DFT results

compound; symmetry; system; method; volume per atom [Å3/atom]; experiment
triclinic C₂H₅N₁₁O₂; P1̄; -; HSE06+D3; 10.5; volume 10.44 Å³/atom (153 K, diffraction)
trigonal silver silicide (Ag₇Si₂); P3̄m1; -; PBEsol; 16.3; -
cubic Hg-Sn-Bi compound HgSnBi₂; Fm3̄m; -; PBEsol; 27.7; -
orthorhombic PbSnTeSe; Pmm2; -1.5% axial strain in the [100] direction; r2SCAN; 31.6; -
rhombohedral RuCo₃GeSi₃; R3; biaxial ε∥ = -2%, (0001) plane; LDA; 11.1; -
tetragonal Fe-Pt-Ni compound FePt₆Ni; P4/mmm; biaxial ε∥ = +2%, (001) plane; SevenNet-l3i5 (machine-learned potential); 14.8; -
tetragonal AuIn₂AsS₂; I4̄m2; -; r2SCAN; 25.6; -
rhombohedral chromium nitride (Cr₃N₂); R3̄c; -; SevenNet-0 (machine-learned potential); 9.2; -
tetragonal Cu₂AlBSe₄; I4̄; -; OFR2; 19.0; -
monoclinic lithium chromium bromide (Li₂CrBr₄); C2/m; biaxial ε∥ = +0.8%, (010) plane; PBEsol; 23.0; -
cubic mercury calcium germanide (Hg₂CaGe); Fm3̄m; -; HSEsol; 22.4; -
cubic Cs₂LiNF₆; Fm3̄m; -; PBEsol; 14.8; -